TiWCP (R3m), +1.2% biaxial strain in the (10-10) plane by DFT (PBEsol) → lattice constant a 3.123 Å, lattice constant c 17.78 Å, density 9.019 g/cm³, mean distance to the nearest neighbour 2.212 Å, shortest distance from Ti to its first shell of neighbours 2.092 Å, longest distance from Ti to its first shell of neighbours 2.109 Å
Au4LaLiGe4 (No. 99) by DFT (PBEsol) → lattice constant a 4.349 Å, lattice constant c 10.69 Å, density 10.06 g/cm³, mean distance to the nearest neighbour 2.656 Å
PHF2 (No. 19), +1% biaxial strain parallel to (001) by r²SCAN+D3(BJ) → lattice constant a 4.310 Å, lattice constant b 6.158 Å, lattice constant c 7.488 Å, density 2.339 g/cm³, mean distance to the nearest neighbour 1.508 Å, shortest distance from F to its first shell of neighbours 1.600 Å
Y3LaO6 (No. 146), -1.5% biaxial strain parallel to (0001) by DFT (PBEsol) → lattice constant a 5.770 Å, lattice constant c 15.28 Å, density 5.671 g/cm³, mean distance to the nearest neighbour 2.220 Å, shortest distance from O to its first shell of neighbours 2.199 Å, longest distance from O to its first shell of neighbours 2.533 Å
ordered Cd0.5Hg0.5Se (No. 156), uniaxial strain ε = +0.75% along [1-100] by DFT (PBE) → lattice constant a 4.433 Å, lattice constant c 7.191 Å, density 6.426 g/cm³, mean distance to the nearest neighbour 2.699 Å, shortest distance from Se to its first shell of neighbours 2.692 Å, longest distance from Se to its first shell of neighbours 2.719 Å
ZrGeO4 (No. 119), -1.5% biaxial strain parallel to (110) by DFT (r2SCAN) → lattice constant a 3.830 Å, lattice constant c 10.05 Å, density 5.136 g/cm³, mean distance to the nearest neighbour 1.917 Å, shortest distance from O to its first shell of neighbours 1.863 Å, longest distance from O to its first shell of neighbours 2.445 Å
beta-Si3N4, -0.5% biaxial strain parallel to (0001) by DFT (PBEsol) → lattice constant a 7.589 Å, lattice constant c 2.917 Å, density 3.202 g/cm³, mean distance to the nearest neighbour 1.731 Å, shortest distance from Si to its first shell of neighbours 1.727 Å, longest distance from Si to its first shell of neighbours 1.738 Å [measured: unstrained Si3N4 (P63/m): density = 3.2 g/cm³ (ceramic, hot-pressed, >95% Si3N4); unstrained Si3N4 (β, P63/m): a = 7.595, c = 2.902 Å (X-ray diffraction)]
Sn2LaNaO6 (No. 225), under an applied pressure of 2.5 GPa by DFT (r2SCAN) → lattice constant a 8.027 Å, density 6.361 g/cm³, mean distance to the nearest neighbour 2.173 Å, shortest distance from Na to its first shell of neighbours 2.838 Å, longest distance from Na to its first shell of neighbours 2.838 Å, change in volume -1.359 %
CuPt-ordered In0.5Ga0.5As, under an applied pressure of 1 GPa by DFT (PBEsol) → lattice constant a 4.133 Å, lattice constant c 20.33 Å, density 5.538 g/cm³, mean distance to the nearest neighbour 2.487 Å, mean distance from the As site to its 4 nearest neighbours 2.536 Å
BaZnF4 (Cmc21), +1% uniaxial strain along [100] by DFT (r2SCAN) → lattice constant a 4.255 Å, lattice constant b 14.46 Å, lattice constant c 5.783 Å, density 5.203 g/cm³, mean distance to the nearest neighbour 2.108 Å, shortest distance from Ba to its first shell of neighbours 2.640 Å [measured: BaZnF4 (Cmc21): a = 4.197, b = 14.551, c = 5.842 Å (200 K, diffraction, on the paper's own axes)]
alpha-Sn (No. 227) by DFT (PBEsol) → lattice constant a 6.523 Å, density 5.683 g/cm³, mean distance to the nearest neighbour 2.824 Å, shortest distance from Sn to its first shell of neighbours 2.824 Å, longest distance from Sn to its first shell of neighbours 2.824 Å [measured: a = 6.46 Å (α), density = 5770 kg/m³ (grey, 298 K)]
SnO2 (No. 152) by DFT (PBE) → lattice constant a 5.460 Å, lattice constant c 6.383 Å, density 4.556 g/cm³, mean distance to the nearest neighbour 1.971 Å [measured: SnO2 (cassiterite, P42/mnm): density = 6.99 g/cm³ (gem-quality mineral)]
ordered Si0.5Ge0.5 (No. 6), uniaxial strain ε = -2% along [001] by DFT (PBEsol) → lattice constant a 6.787 Å, lattice constant b 3.957 Å, lattice constant c 6.663 Å, density 3.945 g/cm³, mean distance to the nearest neighbour 2.374 Å, shortest distance from Si to its first shell of neighbours 2.355 Å
GaBNSb (Pmm2), at 3 GPa by rev-vdW-DF2 → lattice constant a 2.680 Å, lattice constant b 3.083 Å, lattice constant c 7.608 Å, density 5.715 g/cm³, mean distance to the nearest neighbour 1.915 Å, shortest distance from Sb to its first shell of neighbours 2.531 Å
NbTiCN (No. 123) by DFT (PBEsol) → lattice constant a 3.067 Å, lattice constant c 4.336 Å, density 6.792 g/cm³, mean distance to the nearest neighbour 2.168 Å
HfGeSi2O8 (No. 119), -1.6% biaxial strain parallel to (001) by DFT (PBE) → lattice constant a 6.342 Å, lattice constant c 6.109 Å, density 5.883 g/cm³, mean distance to the nearest neighbour 1.701 Å, shortest distance from O to its first shell of neighbours 1.620 Å, longest distance from O to its first shell of neighbours 1.657 Å
beta1-ZnNi, uniaxial strain ε = +1% along [110] by DFT (PBE) → lattice constant a 2.732 Å, lattice constant c 3.250 Å, density 8.495 g/cm³, mean distance to the nearest neighbour 2.519 Å, shortest distance from Zn to its first shell of neighbours 2.519 Å, longest distance from Zn to its first shell of neighbours 2.732 Å [measured: unstrained ZnNi (tetragonal, P4/mmm): a = 2.751, c = 3.211 Å]
Ta2SrBa3O9 (No. 164), -0.8% biaxial strain parallel to (11-20) by DFT (PBEsol) → lattice constant a 5.882 Å, lattice constant c 7.560 Å, density 7.320 g/cm³, mean distance to the nearest neighbour 2.162 Å, shortest distance from Sr to its first shell of neighbours 2.345 Å, longest distance from Sr to its first shell of neighbours 2.364 Å [measured: unstrained Ta2SrBa3O9 (P-3m1): a = 5.95, c = 7.47 Å (powder)]
PtMnBiO5 (No. 2) by PBE+U → lattice constant a 5.438 Å, lattice constant b 6.804 Å, lattice constant c 7.147 Å
Ni (Fm-3m) by DFT (PBEsol) → lattice constant a 3.467 Å, density 9.351 g/cm³, mean distance to the nearest neighbour 2.452 Å [measured: a = 3.524 Å (cubic), density = 8.9 g/cm³ (fibre)]
AlAg (No. 65), under an applied pressure of 10 GPa by DFT (r2SCAN) → lattice constant a 2.837 Å, lattice constant b 4.847 Å, lattice constant c 4.476 Å, density 7.277 g/cm³, mean distance to the nearest neighbour 2.650 Å, shortest distance from Ag to its first shell of neighbours 2.650 Å
rock-salt ZnO (No. 225) by DFT (PBE) → lattice constant a 4.338 Å, density 6.620 g/cm³, mean distance to the nearest neighbour 2.169 Å [measured: a = 4.275 Å (rocksalt, powder, 298 K, quenched to 1 bar, X-ray diffraction), density = 6.91 g/cm³ (rock salt)]
Ge4N4OS (No. 8) by DFT-LDA → lattice constant a 5.705 Å, lattice constant b 9.845 Å, lattice constant c 5.073 Å, density 4.600 g/cm³, mean distance to the nearest neighbour 1.837 Å, β of the conventional cell 90.74 °
In2AlAsSb2 (F222), -3% biaxial strain in the (001) plane by DFT (PBEsol) → lattice constant a 2.986 Å, lattice constant b 7.612 Å, lattice constant c 24.40 Å, density 6.887 g/cm³, mean distance to the nearest neighbour 2.791 Å, shortest distance from Al to its first shell of neighbours 2.769 Å